Computed values

## trigonal InSiTe3 (space group P-31m, #162), antimony incorporated on the tellurium sublattice (Sb_Te)
r2SCAN+rVV10 with HSE06 band edges results
zero-phonon line for electron capture in charge state 0: 0.64 eV
Franck–Condon relaxation energy on electron trapping by the 0 charge state: 0.15 eV
⟨ħω⟩ (e⁻ capture, initial q = 0): 19 meV
lower bound on the electron–phonon coupling strength (Huang–Rhys S) for electron capture at defect charge 0: 8.2
configuration-coordinate crossing-point barrier for electron capture by the 0 charge state: 0.39 eV
photoluminescence peak energy for radiative recombination of a conduction-band electron with the defect in charge state 0: 0.49 eV

## NaCl-type BiNd, (111)-oriented surface, top layer half a layer of Nd, then Bi
r2SCAN+rVV10 results
outward shift δz of outer Nd atoms with respect to mid-slab: -0.47 Å

## simple cubic Bi (space group Pm-3m), (100) surface, ending in Bi over Bi
r2SCAN+rVV10 results
outward shift δz of outer Bi atoms with respect to mid-slab: -0.13 Å

## epsilon-Fe2N
r2SCAN results
formation enthalpy: 0.00 eV per atom
expt.: Fe2N (phase not stated): formation enthalpy = -3.8 kJ/mol (298 K)

## fluorite-type CaF2, nitrogen interstitial migration, +1 charge state, unpaired electrons: 2
HSE06 results
remark: this method missed its lab check
migration energy E_m for 3D transport: 0.91 eV

## SiB3 (space group Imma), Si vacancy, site 8h at 0 0.15 0.0
r2SCAN with HSE06 band edges results
remark: further charges may be stable
no. of unpaired electrons for defect charge 0: 0.00
no. of unpaired electrons for defect charge -1: 1

## Rb2Pb4O7 (space group P-1), (01-1) surface, ending in 2 Rb over O, from the bulk band edges
HSE06 results
conduction band minimum below the vacuum level: 2.29 eV

## rhombohedral CSY2 (space group R-3m, #166), (10-11)-oriented surface, top layer half a layer of S, then Y, from the bulk band edges
r2SCAN results
conduction band minimum below the vacuum level: 3.89 eV

## hexagonal gadolinium copper germanide (GdCuGe) (space group P63/mmc, #194), (0001)-oriented surface, top layer half a layer of Gd, then CuGe
r2SCAN results
outward shift δz of outer Gd atoms with respect to mid-slab: -0.33 Å

## monoclinic titanium sulfide (Ti8S3) (space group C2/m, #12), (001)-oriented surface, top layer 2 Ti (out of Ti2S), then S
r2SCAN results
work function Φ: 3.65 eV

## hexagonal zinc indium gallium oxide (Zn4InGaO7) (space group P63/mmc, #194), (11-20)-oriented surface, top layer Zn4InGaO7, then Zn4InGaO7, from the bulk band edges
r2SCAN results
ionisation energy: 6.08 eV

## gallium arsenide (GaAs), beryllium-indium pair (Be_Ga–In_Ga)
r2SCAN results
ΔE relative to the closest pair (lowest found, q = -1, d = 5.67 Å): 0.02 eV

## CdTe (space group P6422), (10-12) surface, ending in CdTe over CdTe and CdTe, from the bulk band edges
HSE06 results
conduction band minimum below the vacuum level: 4.77 eV
expt.: CdTe (F-43m): electron affinity = 4.28 eV

## BAs, H migration by the interstitial mechanism, zinc-blende, charge -1
CCSD(T) embedded in RPA+ results
remark: The region's orbitals weren't clearly set apart from the rest in both structures, so the two regions may not be alike; this method missed its lab check
migration energy E_m for 3D transport: 1.02 eV

## tetragonal Zr-Ag compound Zr2Ag (space group I4/mmm, #139), (001)-oriented surface, top layer Ag, then Zr and, on the other side, top layer Zr, then Zr
r2SCAN results
mean surface excess energy per unit area: 1.37 J m-2
isotropic part of the mean tensile surface stress: 1.7 N/m

## monoclinic vanadium telluride (V3Te4) (space group C2/m, #12)
r2SCAN results
N(E_F) including spin-orbit coupling: 0.60 per eV per atom